At the r²SCAN level, fluorite CdF2 (Fm-3m) (on the lattice of CaF2) (remark: without LO-TO splitting) shows an ω_max(Γ) of 297 cm^-1. Experimentally, unstrained CdF2 (Fm-3m) has a highest zone-centre phonon of 315 cm⁻¹ (300 K, Raman scattering). At the GGA-PBEsol level, SnOS (P213) (remark: without LO-TO splitting) shows an ω_max(Γ) of 518 cm^-1.